Calculated properties

CdI2-type TiTe₂, freestanding sheet, N = 3 layers by r2SCAN+D3(BJ) → work function 5.0 eV [measured: TiTe2 (1T-CdI2 type, P-3m1): work function = 5.5 eV ((001) face, very-low-energy electron diffraction)]
SrGeF(112̄0) (space group R3̄m, #166), thickness t = 6.1 Å by MS0 (remark: doubtful) → work function 2.9 eV
HfNb₂Mo₈(001) (space group C2/m, #12), thickness t = 13.7 Å by PBEsol → work function 3.9 eV
Zr3Ti2Ag (space group P4/mmm), (110) surface, 4.3 Å film by WC → work function 3.4 eV